Simulation summary

Task: estimate the r²SCAN+rVV10 result for TlBiSeS [R3m, #160].
Answer: calculated least direct gap 0.49 eV and calculated band gap with spin-orbit coupling 0.00 eV
In the lab, TlBiSeS (trigonal layered, hexagonal setting, S/Se disordered, R-3m) shows a band gap of 0.03 eV (2 K, infrared magneto-transmission).

Task: estimate the HSE06 result for Lu$_{3}$Ni$_{5}$O$_{12}$ [Ia-3d, #230].
Answer: calculated least direct gap 1.86 eV